Computed values

Task: estimate the G0W0 and the Wannier-Mott model, for the lowest exciton, which may be dark or indirect result for TlSe-type TlInTe₂ (structure relaxed with r2SCAN+rVV10) (remark: estimated for the indirect exciton, with the direct one at 1.38 eV, and with the binding by the Wannier–Mott model).
Answer: theoretical optical band gap energy 1.17 eV
In experiments on it, the band gap is 0.86 eV (indirect).

Task: estimate the r2SCAN+rVV10 with independent particles and HSE06's gap, where absorption reaches 1 per μm result for CdI2-type GeI₂ (structure relaxed with r2SCAN+rVV10).
Answer: theoretical optical band gap energy 2.78 eV
As measured, it has a band gap of 2.59 eV (optical measurement).

Q: What does r2SCAN with independent particles and G0W0's gap, where absorption reaches 1 per μm give for Ca1 O1 (using the r²SCAN-relaxed structure) (remark: by direct transitions alone, 0.45 eV above the indirect gap)?
A: The theoretical optical band gap energy is 6.90 eV.
When it is measured, the band gap is 6.9 eV (direct, from optical data).

Task: estimate the r2SCAN+rVV10 with independent particles and r2SCAN+rVV10's gap, where absorption reaches 1 per μm result for B2 CsI (structure relaxed with r2SCAN+rVV10) (remark: by direct transitions alone, 0.09 eV above the indirect gap).
Answer: theoretical optical band gap energy 4.62 eV
In experiments on it, the band gap is 6.1 eV (CsCl type, mostly low-temperature values).

Task: estimate the G0W0 and the Wannier-Mott model, for the lowest exciton, which may be dark or indirect result for BSb (F-43m) (on the r2SCAN structure) (remark: estimated for the indirect exciton, with the direct one at 3.31 eV, and with the binding by the Wannier–Mott model).
Answer: theoretical optical band gap energy 1.30 eV

Q: What does r2SCAN with independent particles and HSE06's gap, where absorption reaches 1 per μm give for chalcopyrite CuInS2 (I-42d) (on the r2SCAN structure)?
A: The theoretical optical band gap energy is 1.21 eV.
As measured, it has a band gap of 1.5 eV (tetragonal, direct).

Q: What does G0W0 and the Wannier-Mott model, for the lowest exciton, which may be dark or indirect give for CsCl-type TlBr (structure relaxed with r2SCAN+rVV10) (remark: with the binding by the Wannier–Mott model)?
A: The theoretical optical band gap energy is 3.21 eV.
In experiments on it, the band gap is 2.66 eV (CsCl structure, 4.2 K, indirect, X6+ to R6-).

Task: estimate the r2SCAN with independent particles and HSE06's gap, where absorption reaches 1 per μm result for scheelite-type CaMoO₄ (using the r²SCAN-relaxed structure).
Answer: theoretical optical band gap energy 5.13 eV
Measurements on it find a band gap of 4.76 eV (single crystal, optical absorption edge).

Q: What does r2SCAN+rVV10 with independent particles and HSE06's gap, where absorption reaches 1 per μm give for As1 I3 (R3̄) (structure relaxed with r2SCAN+rVV10) (remark: by direct transitions alone, 0.06 eV above the indirect gap)?
A: The theoretical optical band gap energy is 2.88 eV.
Experiment gives it a band gap of 2.54 eV (single crystal, linear extrapolation to 0 K).

Task: estimate the G0W0 and the Bethe-Salpeter equation, for the lowest exciton, which may be dark or indirect result for monoclinic HfO₂ (P2₁/c) (using the r²SCAN-relaxed structure).
Answer: theoretical optical band gap energy 5.61 eV
Experimentally, it has a band gap of 5.7 eV (monoclinic).

Q: What does r2SCAN+rVV10 with independent particles and HSE06's gap, where absorption reaches 1 per μm give for Cs1 Ge1 I3 (R3m) (structure relaxed with r2SCAN+rVV10)?
A: The theoretical optical band gap energy is 1.19 eV.
Measurements on Cs1 Ge1 I3 (R3m) find a band gap of 1.6 eV.

Task: estimate the r2SCAN with independent particles and HSE06's gap, where absorption reaches 1 per μm result for pyrite-type NiS₂ (using the r²SCAN-relaxed structure) (remark: by direct transitions alone, 0.30 eV above the indirect gap).
Answer: theoretical optical band gap energy 2.55 eV
Experiment gives NiS2 (Pa-3) a band gap of 0.27 eV (vaesite, 300 K, approximate value).

Task: estimate the G0W0 and the Bethe-Salpeter equation, for the lowest exciton, which may be dark or indirect result for scheelite-type BaWO4 (I41/a) (on the r2SCAN structure).
Answer: theoretical optical band gap energy 5.23 eV

Task: estimate the G0W0 and the Wannier-Mott model, for the lowest exciton, which may be dark or indirect result for defect chalcopyrite HgGa₂Se₄ (structure relaxed with r2SCAN+rVV10) (remark: with the binding by the Wannier–Mott model).
Answer: theoretical optical band gap energy 2.11 eV
When it is measured, the band gap is 1.8 eV (powder, 295 K, diffuse reflectance).

Task: estimate the r2SCAN with independent particles and HSE06's gap, where absorption reaches 1 per μm result for wurtzite-derived ZnSiN₂ (using the r²SCAN-relaxed structure) (remark: by direct transitions alone, 0.39 eV above the indirect gap).
Answer: theoretical optical band gap energy 5.25 eV

Q: What does r2SCAN with independent particles and G0W0's gap, where absorption reaches 1 per μm give for As1 Ga1 (using the r²SCAN-relaxed structure)?
A: The theoretical optical band gap energy is 1.49 eV.
As measured, it has a band gap of 1.42 eV (zincblende, 298 K).